Ba2FeO6Sr [I4/m, no. 87] was studied in DFT-PBEsol, where its volume equals 14.6 Å3/atom. CoNb4Ni7 [P-3m1, no. 164] was studied in DFT-PBEsol, where its volume equals 12.4 Å3/atom. NTa2Zr [P4/nmm, no. 129] was studied in DFT (r2SCAN), where its volume equals 15.4 Å3/atom. Within DFT-PBEsol, Ta4N5 [I4/m] is found to have a volume of 11.0 Å3/atom. As measured, S2Si (I-42d) has a volume of 21.34 Å³/atom (diffraction). CdI2-type S2Si was studied in DFT (LDA), where its volume equals 17.2 Å3/atom. LiMgNaTe2 [Cm, no. 8] was studied in DFT (r2SCAN), where its volume equals 28.2 Å3/atom. SiTaZr [P-62m, no. 189] was studied in hybrid DFT (HSE06), where its volume equals 17.8 Å3/atom. Within hybrid DFT (HSE06), K2Na2PdPtAs4 [C2/m] is found to have a volume of 25.0 Å3/atom. Al3Fe6HfZr2 [Immm, no. 71] was studied in DFT-PBEsol, where its volume equals 13.3 Å3/atom. CsPbSe3 [P-1] was studied in PET-OMAD-S (machine-learned potential), where its volume equals 35.9 Å3/atom. LaYS3 [P21/m] was studied in DFT-PBEsol, where its volume equals 24.2 Å3/atom. GeYZr [P4/nmm, no. 129] was studied in PET-MAD-S 1.6 (machine-learned potential), where its volume equals 23.4 Å3/atom.